AgFe(CO3)2 (R-3) / DFT-r2SCAN / maximum magnetic moment on an individual atom 3.93 μ_B / spontaneous magnetization 0.00 T / energy gain of the FM state over the most stable alternative spin configuration -29.3 meV per magnetic atom
(NH4)2KMoF6 (Fm-3m) / DFT-r2SCAN (remark: the magnetic order is undecided) / maximum magnetic moment on an individual atom 1.67 μ_B / spontaneous magnetization 0.19 T / energy gain of the FM state over the most stable alternative spin configuration 0.0 meV per magnetic atom
CoPd2 (Immm) / DFT-PBE / calculated density 10.70 g/cm³ / E_hull (compound itself excluded from the hull) 30 meV per atom / cohesive energy per atom 4.12 eV per atom / total density of states (TDOS) at E_F 0.92 per eV per atom
TiNbC2 (R-3m) / derived from the RPA on formation and cohesion (on PBEsol's orbitals) / gravimetric heat of formation (RPA, exothermic positive) 1.934 kJ/g
FeHfCl6 (P-31c) / r2SCAN+rVV10 / atomic volume 24 A^3/atom [measured: volume 25.10 Å³/atom (diffraction)]
Cr3O5 (C2/c) / DFT-r2SCAN / maximum magnetic moment on an individual atom 2.18 μ_B / spontaneous magnetization 0.00 T / magnitude of the spin polarisation of the Fermi-level density of states 0.0 % / energy gain of the FM state over the most stable alternative spin configuration -29 meV per magnetic atom
WMo2S4 (C2/m) / r2SCAN+rVV10 / heat of formation -0.7 eV per atom
Ca3CuSi5 (P-62m) / DFT-r2SCAN / calculated density 2.97 g/cm³ / E_hull (compound itself excluded from the hull) 12 meV per atom / cohesive energy per atom 4.23 eV per atom / total density of states (TDOS) at E_F 0.24 per eV per atom
BaGa2As2 (P21/c) / r2SCAN+rVV10 / shear modulus 28 GPa / Young's modulus E 69 GPa
RbSc2F7 (Cmmm) / DFT-HSE06 / calculated minimum vertical gap between the valence and conduction bands 8.32 eV
FeO(OH)·2H2O (P21) / r2SCAN+rVV10 / maximum magnetic moment on an individual atom 3.63 μ_B / spontaneous magnetization 0.00 T / energy gain of the FM state over the most stable alternative spin configuration -273.1 meV per magnetic atom
Nb3Mn3Ge2Sb (P-62m) / DFT-PBE / net magnetic moment μ 0.2 μB/atom